full-Heusler Co2TiSn: calculated and measured properties

Volume. Experiment gives 14.02 Å³/atom (diffraction), 13.96 Å³/atom (diffraction) and 13.91 Å³/atom (diffraction). Calculations give 13.62 Å³/atom with PBE+D3, 13.9 Å³/atom with PET-OMATPES (a learned potential that was trained on r2SCAN), at its own relaxed structure and not DFT's, 14.48 Å³/atom with RPBE, 13.77 Å³/atom with r2SCAN+D4, 13.1 Å³/atom with DFT-LDA, 13.53 Å³/atom with DFT (PBEsol), 13.95 Å³/atom with r2SCANh, 13.48 Å³/atom with AM05, 13.88 Å³/atom with r2SCAN meta-GGA, 13.87 Å³/atom with MS1, 13.61 Å³/atom with vdW-DF-cx, 14.13 Å³/atom with HSE06 hybrid DFT, 14.3 Å³/atom with rVV10 and 14.07 Å³/atom with PBE0.

Net moment. Experiment gives 0.49 μB (saturation moment per atom, full Heusler), 0.4925 μB (saturation moment per atom, L2_1 Heusler, 5 K, SQUID magnetometry), 0.48 μB (saturation moment per atom) and 0.5 μB (saturation moment per atom, L2_1 Heusler). Calculations give 0.413 μB/atom with DFT-LDA, 0.5 μB/atom with r2SCAN meta-GGA, 0.5 μB/atom with DFT (PBE), 0.5 μB/atom with RPBE, 0.5 μB/atom with rSCAN, 0.5 μB/atom with revPBE+D3, 0.5 μB/atom with r2SCAN+D4, 0.5 μB/atom with PBE0, 0.51 μB/atom with r2SCAN0, 0.5 μB/atom with r2SCAN+D3, 0.496 μB/atom with DFT (PBEsol), 0.5 μB/atom with B3LYP, 0.505 μB/atom with HSE06 hybrid DFT and 0.5 μB/atom with vdW-DF2.

Formation energy. Experiment gives -154 kJ/mol, or -0.398 eV/atom (formation enthalpy, powder, 298 K, high-temperature direct synthesis calorimetry). Calculations give -0.464 eV/atom with SOGGA, -0.365 eV/atom with MACE-MPA-0 (a learned potential that was trained on PBE), at its own relaxed structure and not DFT's, -0.47 eV/atom with HSEsol, -0.44 eV/atom with DFT-LDA, -0.412 eV/atom with r2SCAN+D3, -0.349 eV/atom with BEEF-vdW, with its ensemble's spread, -0.382 eV/atom with PET-OMat-S (machine-learned potential), -0.426 eV/atom with DFT (PBEsol), -0.366 eV/atom with DFT (PBE), -0.214 eV/atom with vdW-DF2, -0.426 eV/atom with HSE06 hybrid DFT, -0.373 eV/atom with r2SCAN meta-GGA, -0.452 eV/atom with PBE0 and -0.344 eV/atom with revPBE.

Lattice constant a. Experiment gives 6.072 Å (295 K, X-ray powder diffraction). Calculations give 6.04 Å with r2SCAN+D4, 6.089 Å with DFT (PBE), 6.176 Å with LAK, 6.177 Å with BLYP, 5.938 Å with DFT-LDA, 6.142 Å with RPBE, 6.018 Å with HSEsol, 6.091 Å with HSE06 hybrid DFT, 6.042 Å with optB86b-vdW, 5.986 Å with HSE06+D3, 6.084 Å with PBE0, 6.005 Å with DFT (PBEsol), 6.057 Å with r2SCAN meta-GGA and 5.997 Å with AM05.

Density. In the lab it is 8.49 g/cm³ (AlCu2Mn type, X-ray density). Calculations give 9.012 g/cm³ with DFT-LDA, 8.37 g/cm³ with DFT (PBE), 8.726 g/cm³ with DFT (PBEsol), 8.5 g/cm³ with r2SCAN meta-GGA and 8.59 g/cm³ with r2SCAN+rVV10.